When SiSn [P-6m2] (+0.75% biaxial strain parallel to (0001)) is calculated with PBEsol, the Debye temperature from elastic wave velocities is 308.4 K.
When β-CuCl is calculated with PBE+D3(BJ), the atomic volume is 19 A^3/atom. In experiments on CuCl (P63mc), the volume is 21.25 Å³/atom (diffraction).